Computed values

Within r2SCAN meta-GGA, Pd2Ag (I4/mmm) is found to have a ΔEf of 0.0 eV per atom.
Within an optimally tuned hybrid (PBE-based), CaY2HfSe6 (Fdd2) is found to have an optimally tuned short-range exact-exchange fraction of 35.7 % and a Wannier function spread (tuning orbital) of 2.61 Å².
Within DFT (PBEsol), a Ca2NiSi3(001) slab (Fddd) (NM calculation) is found to have a work function φ of 1.9 eV.
Within r2SCAN meta-GGA, Y8AlSi2O16(AsO4) (P1) is found to have an energy above the lowest-energy combination of other phases of 30 meV atom⁻¹.
The (101) surface of Ca2Al2O5 (Pmna) was studied in r2SCAN meta-GGA, where its specific surface energy equals 0.7 J/m^2.
RbCaAu2As2 (P-6m2) was studied in r2SCAN meta-GGA, where its ΔEf equals -0.7 eV per atom.
KNaSr4Si4P2N12 (P2_1) was studied in DFT (PBEsol), where its net spin moment equals 0.0 μB per atom.
Within r2SCAN+rVV10, Ca3Sn2As2Se2 (P-3m1) is found to have an area-weighted mean surface energy from the Wulff construction of 0.47 J/m^2, a percentage area of the main crystallographic form in the equilibrium habit of 51 %, a flatness of the Wulff construction of 1.71, an elongation of the Wulff shape of 1, an equilibrium morphology sphericity of 0.81 and a formation energy at a particle size of 5 nm of -1.277 eV per atom.
Within r2SCAN meta-GGA, Pd2Cu8AgAu13 (Cmmm) is found to have an average volume per atom of 15 A^3/atom.
a Na7EuBe8SiO4(AsO4)7(100) slab (I-4) was studied in r2SCAN meta-GGA (remark: perhaps lowered by a distortion), where its specific surface energy equals 0.9 J/m^2.
Within r2SCAN meta-GGA, a Zr36Ni11BiN12(10-1) slab (Pm) (NM calculation) is found to have a specific surface energy of 1.6 J/m^2.
Cs3YIr2Te6 (C2/m) was studied in r2SCAN meta-GGA, where its incompressibility equals 39 GPa.
Within HSE06 hybrid DFT, Ga4Ge3O12 (Pnma) is found to have an average volume per atom of 12 A^3/atom.
Within r2SCAN meta-GGA, a neutral vacancy on the dysprosium sublattice (V(Dy)) in DyRuGeSi (P2_1/m) (at the Dy-rich extreme) is found to have a formation enthalpy of 4.0 eV.
Within HSE06 hybrid DFT, BaSrTi2O6 (R3m) is found to have a computed direct gap Eg^dir of 3.72 eV and a computed band gap with SOC of 3.71 eV. In the lab, Ba0.5Sr0.5TiO3 (alloy, Pm-3m) shows an optical gap of 3.2 eV (film, spin-coated at 8000 rpm on Si(100), annealed 850 C, reflectance Tauc plot). In the lab, BaSrTi2O6 (alloy, Pm-3m) shows a smallest direct gap of 3.96 eV (film, optical transmittance).
LiCuO2 (P2_1/c) was studied in r2SCAN meta-GGA, where its density equals 4.80 g/cc, its energy above the lowest-energy combination of other phases equals -61 meV atom⁻¹ and its cohesive energy equals 4.07 eV per atom.
MgCd2Te3 (Cmc2_1) was studied in r2SCAN+rVV10, where its incompressibility equals 41 GPa.
Within r2SCAN+rVV10, Rb2BeSe2 (Ibam) is found to have a ΔEf of -1.2 eV per atom.
Mg5Cd3InSe9 (P1) was studied in HSEsol, where its computed band gap with SOC equals 0.85 eV, its density equals 4.39 g/cc and its energy above the lowest-energy combination of other phases equals 66 meV atom⁻¹.
Within HSE06 hybrid DFT, Mg2CdS3 (Cmc2_1) (carriers: holes) is found to have a hole mass mh along the lowest-mass direction with the HSE06 hybrid functional of 1.29 m0, a largest eigenvalue of the HSE06 hole effective mass tensor of 2.46 m0, an assured HSE06 hole DOS effective mass of 1.93 m0, a HSE06 hole complexity factor of 1.1, an assured valence-band Fermi surface complexity factor Nv*K* from HSE06 of 1.1 and a minimum same-k energy spacing between the topmost valence band and the next near the valence band maximum in HSE06 of 0.01 eV.
LuAP perovskite was studied in r2SCAN meta-GGA, where its optical dielectric constant calculated with r2SCAN equals 3.83.
A lithium dopant on a zinc site (Li(Zn)) in Rb12Zn17GeS24 (C2) was studied in derived from HSE06, and from the study of a defect (r2SCAN, against HSE06's band edges, with one trapped carrier's self-interaction removed), where its impurity acceptor level depth, measured from the closest band edge equals 1.30 eV.
Within r2SCAN+rVV10, the (116) surface of SrIr2As2 (I4/mmm) is found to have a work function φ of 3.6 eV.
Within r2SCAN meta-GGA, the (101) surface of Li4Zn3S5 (P-4m2) is found to have a specific surface energy of 0.6 J/m^2.